First-principles data

Ca2AuAgSb4 (space group P-4m2) was studied in DFT (PBEsol), where its DOS near E$_F$ (about ±0.2 eV) equals 0.471 states/eV per atom.

Ga2PSb (space group R3m) (-3% biaxial strain in the (0001) plane, other dimensions held) was studied in DFT (r2SCAN), where its average nearest-neighbor distance ⟨d$_{NN}$⟩ equals 2.396 Å, its shortest center-to-vertex distance in the Ga coordination polyhedron equals 2.329 Å and its largest Ga–ligand distance in the first coordination shell equals 2.619 Å.

silicon carbide (space group #194) was studied in DFT (r2SCAN) (remark: doubtful: it includes the strain energy of another functional's geometry), where its E$_{form}$ equals 0.50 eV atom⁻¹. Experiment gives SiC (F-43m) a formation enthalpy of -73.1 kJ/mol, or -0.379 eV per atom (give or take 0.033, at 298 K).

CaMnO3 (space group Pnma) was studied in PBE+U (remark: not the ground state), where its largest local spin magnetic moment μ$_{spin}$ equals 2.712 μ_B. When it is measured, the ordered moment is 2.7 μB (perovskite, for Mn, 97% of Mn as Mn4+).

Within DFT (PBE), AgNi$_2$Al (space group #156) (-2.4% biaxial strain in the (10-10) plane) is found to have an average volume per atom of 13.3 Å³/atom.

HfTiNbN$_3$ (space group #164) (-1.5% uniaxial strain along [0001]) was studied in DFT-LDA, where its computed band gap equals 0.00 eV.

Within DFT (PBEsol), Ti$_4$V$_3$N$_7$ (space group #12) is found to have a DOS near E$_F$ (about ±0.4 eV) of 0.485 states/eV per atom.

ordered Sn$_{0.5}$Ge$_{0.5}$ (space group #186) was studied in DFT (r2SCAN), where its bulk modulus B equals 55 GPa.

Within DFT (PBEsol), SnCd$_3$Hf$_4$O$_{12}$ (space group #204) (on the lattice of SnZn3Hf4O12) is found to have an average nearest-neighbor distance ⟨d$_{NN}$⟩ of 2.086 Å and a mean Cd-site bond distance (CN = 4) of 2.181 Å.

Within MACE-MPA-0 (machine-learned potential), Nb$_2$WTiO$_8$ (space group #6) is found to have an average volume per atom of 12.0 Å³/atom.

ScAlN2 (space group P-6m2) was studied in DFT (PBEsol), where its electron band mass equals 0.53 m₀.

Within DFT (PBEsol), CuGaSeTe (space group #8) is found to have a volumetric mass density of 6.886 g cm⁻³, an average nearest-neighbor distance ⟨d$_{NN}$⟩ of 2.555 Å, a lattice parameter along the a axis of 16.74 Å, a lattice constant b of 3.849 Å, a lattice constant c of 7.829 Å and a lattice parameter β (conventional cell) of 103.0 deg.